compound, space group, case, method, result, measured
GaTi4N3, "P63/mmc, #194", dilute Cu impurity, r²SCAN, copper heat of solution 0.53 eV; enthalpy of solution of Cu at saturation 0.53 eV; lattice volume change per dissolved copper atom -0.5 Å^3; change in heat of solution ΔH_sol on going from the elemental reference to saturation 0.00 eV, -
Sc2Ti4GeO13, "Cm, #8", -, r²SCAN, K0 186 GPa, -
SrLaAlGeO6, "R3, #146", -, SCAN, density 6.42 g/cm³, -
monoclinic double perovskite strontium yttrium niobate, -, -, GGA-PBEsol, magnetic moment per atom 0.00 μB per atom, -
Ca4PrTb3Al4Te16, P1, -, r2SCAN+rVV10, ΔEf -1.32 eV atom⁻¹, -
ScTi5N6, "C2/m, #12", dilute Cu impurity, r²SCAN, copper heat of solution 1.61 eV; enthalpy of solution of Cu at saturation 1.61 eV; lattice volume change per dissolved copper atom -2.4 Å^3; change in heat of solution ΔH_sol on going from the elemental reference to saturation 0.00 eV, -
TaIr3Pd2, "P-3m1, #164", -, r²SCAN, magnetic moment per atom 0.00 μB per atom, -
MnFe3N4, "P-43m, #215", -, r²SCAN, volume per atom 10.9 Å^3/atom, -
Li10Sr5Ge4SiO20, "P1, #1", -, r²SCAN, K0 90 GPa, -
NaGdTiO4, "P-421m, #113", -, r²SCAN, magnetic moment per atom 0.00 μB per atom, -
Sr3SiO, "Pnma, #62", -, HSE, calculated band-gap energy 0.70 eV, "optical gap 0.84 eV (from a Tauc plot for a direct gap, at room temperature, by diffuse reflectance, on a pressed powder)"
V3S4, C2/m, -, r²SCAN, maximum on-site magnetic moment 1.84 μB; Js 0.00 T; magnetic energy difference ΔE = E_other − EFM (lowest-energy other order) -107 meV per magnetic atom, -
wurtzite-derived zinc silicon nitride, -, -, r²SCAN, calculated smallest valence-to-conduction band separation at the same k-point 4.15 eV, -
Ti5CN3, P1, -, r²SCAN, ΔEf -1.61 eV atom⁻¹, -
K3Mo4Tc2Sb3Se3, "Amm2, #38", -, r2SCAN+rVV10, shear modulus 19 GPa; modulus of elasticity in tension 46 GPa, -
ilmenite-type ZnSnO3, R-3, -, "HSE06 with spin-orbit coupling where it matters, over all directions", effective mass of electrons 0.25 m_e, -
Ti5Hg3B4CN, "P3m1, #156", -, GGA-PBEsol, calculated band-gap energy 0.00 eV, -
La3MnAlS7, P63, (21-31) surface, r²SCAN, surface energy 0.75 J/m2, -
SmPt2Ge, "Pnma, #62", (211) surface, DFT-LDA, E_vac − EF 4.31 eV, -
Cd3I5, "C2/m, #12", "temperature: 300, carriers: holes, doping: 19", r2SCAN's bands with HSE06's correction to the gap (with spin-orbit coupling), calculated E_gap with SO coupling 2.64 eV, -
ZnSb2F8, C2/m, -, r2SCAN+rVV10, volume per atom 14.1 Å^3/atom, -
Ba24HgHf5O34(O2), P1, (110) surface, r²SCAN, surface energy 0.69 J/m2, -
Nb12Al4SiC6P, "P-6, #174", -, r²SCAN, magnetic moment per atom 0.00 μB per atom, -
Ta6B4C5, "C2/m, #12", -, r²SCAN, calculated band-gap energy 0.00 eV, -